Simulation summary

monoclinic benzene (C₆H₆), at 1 GPa by r²SCAN+D3(BJ) → volume 8.4 A^3/atom [lab value: C6H6 (P21/c) at ambient pressure: volume = 8.37 Å³/atom (120 K, diffraction)]
Mn1 Na2 O6 Te1 (No. 146), no spin by GGA-PBEsol → volume 12.0 A^3/atom
Ca-Mg-Au compound CaMg₂Au₂ (No. 139) by MACE-MPA-0 (machine-learned potential) → volume 22.8 A^3/atom
Mn-Ru-Ga compound Mn₂RuGa (No. 123), at 8 GPa by GGA-PBEsol → volume 12.3 A^3/atom
titanium selenide (TiSe₅) (No. 63) by SCAN+rVV10 → volume 24.2 A^3/atom
C1 Si2 Sn9 (No. 156), -0.8% uniaxial strain along [1-100] by r2SCAN meta-GGA → volume 29.1 A^3/atom
Ta-Nb-W-Mo compound Ta₃Nb₃W₄Mo₄ (No. 65) by GGA-PBEsol → volume 16.3 A^3/atom
HfAgSi2 (P4/nmm) by r2SCAN meta-GGA → volume 16.6 A^3/atom
ordered Ge₁.₂₅Si₁.₇₅C (No. 6), at 5 GPa by GGA-PBEsol → volume 14.8 A^3/atom
Cl1 H1 O1 Sr1 (No. 186), +1.5% biaxial strain in the (11-20) plane by MACE-MPA-0 (machine-learned potential) → volume 19.7 A^3/atom
Ta-Nb-Mo compound TaNb₂Mo₃ (No. 10), -0.5% biaxial strain in the (001) plane by PET-MAD-S 1.6 (machine-learned potential) → volume 16.7 A^3/atom
Ag3 K2 Li1 O8 V2 (No. 81), -1% biaxial strain in the (001) plane by PET-OMat-S+D3(BJ) (machine-learned potential) → volume 14.8 A^3/atom
Ir-Cu compound Ir₃Cu (No. 139) by GGA-PBEsol → volume 13.5 A^3/atom
C4H12Br4FeAs (F-43m) by r²SCAN+D3(BJ) → volume 15.2 A^3/atom
calcium palladium arsenide (Ca₂Pd₃As) (No. 166) by GGA-PBEsol → volume 18.3 A^3/atom
Lu2S2Te (Immm) by r2SCAN meta-GGA → volume 28.2 A^3/atom
magnesium aluminum boride (MgAlB₄) (No. 191) by PET-MAD-S 1.6 (machine-learned potential) → volume 8.8 A^3/atom
Ba3 C3 N3 Rh1 (No. 176), at 4 GPa by CHGNet 0.3.0 (machine-learned potential) → volume 19.2 A^3/atom
Br4 Cs1 H2 K1 (No. 97) by TPSSh → volume 34.0 A^3/atom
B1 Ga1 In2 N1 P3 (No. 1), -2% biaxial strain in the (010) plane by HSE06 hybrid DFT → volume 17.0 A^3/atom
As1 Pt1 Sb1 Sr1 (No. 8) by PET-OMAD-S (machine-learned potential) → volume 24.1 A^3/atom
lead vanadium fluoride (PbVF₆) (No. 166) by r2SCAN meta-GGA → volume 13.0 A^3/atom
ordered Ga₀.₅Al₀.₅Bi (No. 25) by GGA-PBEsol → volume 31.9 A^3/atom
sodium nickel oxide (Na₂NiO₃) (No. 12) by LDA+U → volume 9.7 A^3/atom